Simulation summary

Calculations on a (110)-oriented Ti2V2Ir surface [I4/mmm, No. 139] (d_slab = 8.6 Å) with BLYP yield a work function φ of 3.54 eV. With r2SCAN meta-GGA, we obtain for a (010)-oriented Cd3ZnS3Te surface [Cm, No. 8] (d_slab = 4.1 Å) a surface energy of 0.26 J m-2. Calculations on a film, in (11-20) orientation, of SrAl2H2 (t ≈ 14 Å, outermost H atoms replaced with O) with r2SCAN meta-GGA yield a work function φ of 3.77 eV. Calculations on Ga substituting for Si in MgSnSi2O7 [C2] (1 in 6) with r2SCAN meta-GGA yield an a-axis lattice constant of 6.516 Å, a unit cell dimension b of 8.395 Å, a lattice constant c of 4.721 Å, a mean distance between the dopant and its 4 nearest neighbours of 1.848 Å and a relative change in mean atomic volume of 1.459 %. Calculations on Y substituting for In in InS [Pnnm] (1 in 16) with HSE06 hybrid DFT yield a substitution energy of -2.09 eV. With r2SCAN meta-GGA, we obtain for a (110)-oriented Ag5Te2Se surface [C2/c, No. 15] (d_slab = 8.7 Å) an average nearest-neighbour interatomic distance of 2.637 Å, a z_max − z_min of the slab's atomic positions of 7.486 Å and a minimum atomic pair distance r_min of 2.546 Å. Calculations on Pd6CuAl2 [Fmmm, No. 69] with r2SCAN meta-GGA yield a density of states N(E) averaged over approximately E_F ± 0.2 eV of 0.318 states/eV per atom. Calculations on a neutral N interstitial in Y3Rh2 [R-3] (30-atom cell, from the pure elements) with DFT (PBEsol) yield an energy of formation of -2.82 eV. Calculations on Ti2Ir2Au [P4/mbm, No. 127] with HISS yield a density of states N(E) averaged over approximately E_F ± 0.4 eV of 0.405 states/eV per atom. With r2SCAN meta-GGA, we obtain for a germanium atom occupying a silicon lattice site (site 1 of 3) in NbTi5Si6 [Immm, No. 71] (substituted fraction x = 1/12) a density of states N(E) averaged over approximately E_F ± 0.4 eV of 0.550 states/eV per atom. With SCAN, we obtain for the (100) surface of CdZnSe2 [Pmn21] (8.2 Å film) a computed minimum direct band gap of 2.137 eV. Measurements on bulk CdZnSe2 (alloy, F-43m) find a band gap of 2.1 eV (experimental value quoted from Adachi's 2009 compilation). Calculations on Sc4Rh2PtGa [R-3m] with HSE06 hybrid DFT yield a density of states N(E) averaged over approximately E_F ± 0.4 eV of 0.380 states/eV per atom. With r2SCAN meta-GGA, we obtain for the (100) surface of Sr2CaAu [Pnma] (11.9 Å film) a surface energy of 0.58 J m-2. Calculations on a neutral native ruthenium interstitial in La2RuSi [R3m, No. 160] (28-site supercell) with SG4 (remark: doubtful: the average over energy may be far from the value at the Fermi level itself, and can even change the other way) yield a density of states N(E) averaged over approximately E_F ± 0.4 eV of 1.000 states/eV per atom. With r2SCAN meta-GGA, we obtain for MgGe2O5 [C2/c, No. 15] a volume per atom of 11.2 Å³ per atom. With BEEF-vdW, we obtain for a neutral boron interstitial defect in Sc2Pd2Ag [P4/mbm, No. 127] (30-atom supercell, referenced to the pure elements) (remark: doubtful: it includes the strain energy of another functional's geometry) an energy of formation of 1.12 eV. Calculations on a free-standing 2D crystal of GaAlSeS [P-3m1, No. 164] (number of layers: 4) with HISS yield a computed band gap of 2.54 eV. With r2SCAN meta-GGA, we obtain for a (101)-oriented VSn2 surface [I4/mcm, No. 140] (d_slab = 10.3 Å) a surface energy of 0.93 J m-2. With MS1, we obtain for the neutral tin vacancy (site 2 of 3) in Ni2InSn [Pmm2, No. 25] (24-site supercell) a density of states N(E) averaged over approximately E_F ± 0.4 eV of 0.492 states/eV per atom. With r2SCAN meta-GGA, we obtain for a (11-20)-oriented Sc4Pt2AuAg surface [R-3m, No. 166] (d_slab = 4.7 Å) a density of states N(E) averaged over approximately E_F ± 0.2 eV of 0.890 states/eV per atom. Calculations on a (010)-oriented Ga3NAsSb surface [Cm, No. 8] (d_slab = 3.8 Å) with DFT (PBEsol) yield an electron affinity χ of 3.71 eV. With HSE03, we obtain for a neutral Ti vacancy (7-fold site) in Ti4Ir2Co [R-3m] (28-atom cell) (remark: doubtful) a total magnetic moment per cell of 3.501 Bohr magnetons. With r2SCAN meta-GGA, we obtain for a (100)-oriented iron monoboride surface [Cmcm, No. 63] (d_slab = 5.7 Å) a computed band gap of 0.00 eV. Experimentally, bulk FeB (Pnma) has a band gap of 0 eV (a metal, no gap). With HSE06 hybrid DFT, we obtain for LaIrSiP [P4/nmm, No. 129] a density of states N(E) averaged over approximately E_F ± 0.4 eV of 0.268 states/eV per atom. Calculations on the neutral lithium vacancy (site 4 of 6) in lithium orthotantalate [P2/c, No. 13] (48-site supercell) with TASK yield a computed largest gap near E_F of 5.282 eV and a computed HOMO-LUMO gap of 0.305 eV. Measurements on undoped Li3TaO4 (alloy, Fm-3m) find a band gap of 4.65 eV. With r2SCAN meta-GGA, we obtain for neutral antisite silver on the gold sublattice (site 4 of 4) in PdAu7Ag4 [P-1, No. 2] (24-site supercell) an average outward breathing displacement of the defect's nearest neighbours of -0.003 Å and a largest displacement magnitude among host-lattice atoms of 0.023 Å. With r2SCAN meta-GGA, we obtain for a (100)-oriented BaIn4Bi2 surface [P42/mnm, No. 136] (d_slab = 9.1 Å) a computed band gap of 0.00 eV. Calculations on a neutral Cr-on-Mo antisite (next to 2 Cr, 8 Ir and 2 Mo) in Mo2CrIr5 [Amm2] (32-atom cell, from the pure elements) with r²SCAN+rVV10 (remark: doubtful: it includes the strain energy of another functional's geometry) yield an energy of formation of 0.58 eV. With HISS+SOC, we obtain for a film, in (11-20) orientation, of YScAu2Ga2 (film thickness ~9 Å) a density of states N(E) averaged over approximately E_F ± 0.2 eV of 0.356 states/eV per atom. With r2SCAN meta-GGA, we obtain for a (11-20)-oriented LaRh2CoGa4 surface [R-3m, No. 166] (d_slab = 8.3 Å) a density of states N(E) averaged over approximately E_F ± 0.2 eV of 0.572 states/eV per atom. With DFT-LDA, we obtain for a free-standing 2D crystal of Ta2BSe2 [R-3m, No. 166] (layer count 1) (remark: doubtful: it includes the strain energy of another functional's geometry) a formation energy of -0.78 eV atom⁻¹. Calculations on neutral antisite nickel on the arsenic sublattice in nickel arsenic sulfide [P213, No. 198] (24-site supercell) with v2-sregTM yield a density of states N(E) averaged over approximately E_F ± 0.4 eV of 0.524 states/eV per atom, a DOS spin polarization near E_F of -14.41 %, a total magnetic moment per cell of 3.68 Bohr magnetons and a maximum atom-resolved spin moment of 1.007 Bohr magnetons.